Simulation summary

A free-standing 2D crystal of monoclinic In2SeS (space group #6) (2 layers) was studied in PBE+D3(BJ), where its theoretical band gap equals 1.21 eV.

monoclinic Ga3Al2PSbAs3 (space group #8) was studied in PBE, where its theoretical band gap equals 0.46 eV.

Within HSE06@PBE, rhombohedral CdPO3 (space group #146) is found to have a theoretical band gap of 2.29 eV.

Within HSEsol, monoclinic Al2Ga2PAs2Sb (space group #8) is found to have a theoretical band gap of 1.27 eV.

tetragonal magnesium ditantalate(001) surface (space group #136) (4.6 Å film) was studied in HSE06@PBE, where its theoretical band gap equals 3.65 eV. In experiments on bulk MgTa2O6 (P42/mnm), the band gap is 4.28 eV (absorption edge in optical transmission).

Within r2SCAN, K2O6BrCl (space group R3m) is found to have a theoretical band gap of 4.84 eV.

Within r2SCAN+D4, cubic sodium tetraselenoantimonate(001) surface (space group #217) (11.1 Å film) is found to have a theoretical band gap of 1.63 eV.

orthorhombic Pb2SSe(100) surface (space group #31) (6.4 Å film) was studied in HSEsol, where its theoretical band gap equals 0.92 eV. Experiment gives bulk PbS0.5Se0.5 (alloy, Fm-3m) a band gap of 0.33 eV (300 K).

A sheet of alpha-GeSe (space group Pnma) (4 layers) was studied in HSE06@PBE, where its theoretical band gap equals 1.32 eV. Experiment gives GeSe (Pnma) a band gap of 1.26 eV (nanostructure, 4 layers, diffuse reflectance).

α-quartz silicon(IV) oxide(0001) surface (5.5 Å film) was studied in HSE06@PBE, where its theoretical band gap equals 5.43 eV. In the lab, bulk SiO2 (quartz, P3121) shows a band gap of 9.0 eV (approximate).

Within GLLB-SC, zinc-blende SiGe is found to have a theoretical band gap of 1.01 eV. As measured, Si0.5Ge0.5 (alloy, amorphous) has an optical gap of 1.45 eV (film, hydrogenated a-Si,Ge:H, about 50 at.% Ge, glow discharge, Tauc plot).

Within RPBE, the (001) surface of FeSi-type RuSi (space group P213) (4.7 Å film) is found to have a theoretical band gap of 0.00 eV. In the lab, bulk RuSi (P213) shows a band gap of 0.26 eV (electrical transport).

A (110) slab of zinc telluride (about 9 Å thick, with Se for the outermost Te) was studied in HSE06@PBE, where its theoretical band gap equals 2.07 eV.

Within r2SCAN, LiBGeO4 (space group I-4) is found to have a theoretical band gap of 5.16 eV.

Within PBEsol, YB2C2 (space group P4/mbm) is found to have a theoretical band gap of 0.00 eV. When it is measured, the band gap is 0 eV (a metal, no gap).

Within PBEsol, the (001) surface of NbW2 (space group I4/mmm) (19.4 Å film) is found to have a theoretical band gap of 0.00 eV.

Nb2O5 (space group Pmmn) was studied in r2SCAN, where its theoretical band gap equals 2.75 eV. Experimentally, Nb2O5 (phase not stated) has a band gap of 3.4 eV (approximate).

Within PBEsol, monoclinic PdPb2Sn2(100) surface (space group #13) (12.0 Å film) is found to have a theoretical band gap of 0.00 eV.

Within PBEsol, the (010) surface of YTaSi2 (space group Pmc21) (5.3 Å film) is found to have a theoretical band gap of 0.00 eV.

Within PBE, monoclinic W2Mo3(100) surface (space group #12) (3.5 Å film) is found to have a theoretical band gap of 0.00 eV.

Within HSE03, rhombohedral ScGaN2 (space group #166) is found to have a theoretical band gap of 2.46 eV.

Within HSE06@PBE, a free-standing 2D crystal of monoclinic W2S3Se (space group #8) (1 layer) is found to have a theoretical band gap of 2.37 eV.

Within PBEsol, the (010) surface of Ge2STe (space group Cm) (6.0 Å film) is found to have a theoretical band gap of 0.58 eV.

Within PBE0@PBE, Cd3AlGaSnO8 (space group Cm) is found to have a theoretical band gap of 2.77 eV.

Within HSE06, triclinic Na8TiSiO8 (space group #1) is found to have a theoretical band gap of 4.87 eV.

The (100) surface of SbVTe4 (space group Pmn21) (7.2 Å film) was studied in PW91, where its theoretical band gap equals 0.00 eV.

Within PBE, orthorhombic YInSc4Ga2N8 (space group #21) is found to have a theoretical band gap of 1.17 eV.

Within HSE06+D3(BJ), the (11-20) surface of Ga3Al2P5 (space group R3m) (5.8 Å film) is found to have a theoretical band gap of 1.17 eV.

Within HSE06, brookite titanium(IV) oxide (space group #61) is found to have a theoretical band gap of 3.83 eV. Measurements on it find a band gap of 3.0 eV (brookite).

monoclinic Zr2Si3Ge (space group #5) was studied in LDA, where its theoretical band gap equals 0.00 eV.

Within PBE, tetragonal HfZrGe2O8 (space group #119) is found to have a theoretical band gap of 4.37 eV.

trigonal NaCuCl2(11-20) surface (space group #156) (8.1 Å film) was studied in HSE06, where its theoretical band gap equals 3.75 eV.